Computed values

TaWGe (space group P4/nmm, No. 129), lattice parameters set to TaVGe values by DFT (LDA) => electronic DOS in a window of about ±0.2 eV centered on the Fermi energy 0.511 states/eV per atom
PdCuZnAl (space group F-43m, No. 216) by DFT (LDA) => electronic DOS in a window of about ±0.2 eV centered on the Fermi energy 0.267 states/eV per atom, mean Fermi velocity ⟨vF⟩ 11.79 10⁵ m/s
Co3Cu2Ge (space group Cmmm, No. 65) by DFT-PBEsol => electronic DOS in a window of about ±0.2 eV centered on the Fermi energy 1.142 states/eV per atom, degree of spin polarisation around EF -66.29 %, GH 70.73 GPa, Young's modulus E in the Hill approximation 189.5 GPa, maximum site-projected spin moment 1.066 Bohr magnetons, ν (Hill average) 0.340
YCo4Ga (space group F-43m, No. 216), uniaxial strain ε = -2% along [001] by rMS-RPBEl => electronic DOS in a window of about ±0.2 eV centered on the Fermi energy 1.093 states/eV per atom, degree of spin polarisation around EF -49.72 %, maximum site-projected spin moment 1.303 Bohr magnetons, E_strained − E_unstrained 0.471 meV/atom, uniaxial normal stress (compression negative) -0.435 GPa [expt.: unstrained YCo4Ga (alloy, P6/mmm): ordered moment = 0.7 μB (for Co, 2 K, powder neutron diffraction)]
WC-type NbN (space group P-6m2), +4.5% shear strain between [11-20] and [1-100] by DFT (LDA) => electronic DOS in a window of about ±0.2 eV centered on the Fermi energy 0.112 states/eV per atom
Au7Ga (space group Fm-3m, No. 225) by OFR2 => electronic DOS in a window of about ±0.2 eV centered on the Fermi energy 0.328 states/eV per atom
Sc3ZnC (space group P63/m) by PBEsol+U => electronic DOS in a window of about ±0.2 eV centered on the Fermi energy 0.749 states/eV per atom
HfPt3B (space group Pm-3m, No. 221) by DFT-PBEsol => electronic DOS in a window of about ±0.2 eV centered on the Fermi energy 0.768 states/eV per atom
Mo2RhCu (space group Pmmm, No. 47) by vdW-DF-C09 => electronic DOS in a window of about ±0.2 eV centered on the Fermi energy 0.687 states/eV per atom, mean Fermi velocity ⟨vF⟩ 4.427 10⁵ m/s
IrRh (space group P-6m2, No. 187) by DFT-HSE06 => electronic DOS in a window of about ±0.2 eV centered on the Fermi energy 1.003 states/eV per atom, mean Fermi velocity ⟨vF⟩ 6.320 10⁵ m/s
SrAgIn (space group Imm2, No. 44), (001) in-plane biaxial strain of -2.25%, no out-of-plane cell relaxation by r2SCAN+rVV10 => electronic DOS in a window of about ±0.2 eV centered on the Fermi energy 0.527 states/eV per atom, E_strained − E_unstrained 9.679 meV/atom, average in-plane normal stress (+ tensile, − compressive) -2.683 GPa
LaPdP (space group P-6m2, No. 187) by r2SCAN-L => electronic DOS in a window of about ±0.2 eV centered on the Fermi energy 0.290 states/eV per atom, mean Fermi velocity ⟨vF⟩ 3.119 10⁵ m/s
ordered Mg0.5Cd0.5Cu (space group Fm-3m, No. 225), lattice parameters set to MgCu2In values by DFT-HSE06 => electronic DOS in a window of about ±0.2 eV centered on the Fermi energy 0.234 states/eV per atom, mean Fermi velocity ⟨vF⟩ 14.88 10⁵ m/s
Ta5Hg (space group P4/mmm), on the lattice of Zr5Hg by DFT-PBEsol => electronic DOS in a window of about ±0.2 eV centered on the Fermi energy 1.135 states/eV per atom
SrCu4Ag (space group F-43m, No. 216) by WC => electronic DOS in a window of about ±0.2 eV centered on the Fermi energy 0.579 states/eV per atom
Ti2NiH2 (space group I4/mmm) by DFT-HSE06 (remark: doubtful: it relaxed to a cell whose proportions differ from the given one's by over 8%) => electronic DOS in a window of about ±0.2 eV centered on the Fermi energy 0.436 states/eV per atom
ZrTa7 (space group P4/mmm, No. 123) by SOGGA => electronic DOS in a window of about ±0.2 eV centered on the Fermi energy 1.481 states/eV per atom
TiCu2Ga (space group P4/mmm, No. 123) by DFT-HSE06 => electronic DOS in a window of about ±0.2 eV centered on the Fermi energy 0.696 states/eV per atom, mean Fermi velocity ⟨vF⟩ 4.336 10⁵ m/s
La2MnCoSi6 (space group Amm2), -2.25% biaxial strain in the (001) plane, other dimensions held by DFT-r2SCAN => electronic DOS in a window of about ±0.2 eV centered on the Fermi energy 0.399 states/eV per atom, E_strained − E_unstrained 15.00 meV/atom, average in-plane normal stress (+ tensile, − compressive) -6.544 GPa
Fe7Al2 (space group P-3m1, No. 164) by DFT (LDA) => electronic DOS in a window of about ±0.2 eV centered on the Fermi energy 1.038 states/eV per atom, degree of spin polarisation around EF -3.99 %, maximum site-projected spin moment 2.175 Bohr magnetons
Sc2ZrAl6 (space group P6/mmm, No. 191) by HISS => electronic DOS in a window of about ±0.2 eV centered on the Fermi energy 0.267 states/eV per atom
tungsten carbide (space group Cmcm, No. 63) by DFT-HSE06 => electronic DOS in a window of about ±0.2 eV centered on the Fermi energy 0.356 states/eV per atom, mean Fermi velocity ⟨vF⟩ 8.406 10⁵ m/s
Ti4O2PSe (space group P-6m2, No. 187), lattice parameters set to Ti4C2PSe values by TPSS => electronic DOS in a window of about ±0.2 eV centered on the Fermi energy 0.709 states/eV per atom
Ti3LiAl2 (space group Cmmm), on the lattice of Ti3ZnAl2 by DFT-r2SCAN => electronic DOS in a window of about ±0.2 eV centered on the Fermi energy 0.989 states/eV per atom, direction-averaged ωp 4.031 eV, bulk resistivity × MFP, directional mean 10.34 10⁻¹⁶ Ω m²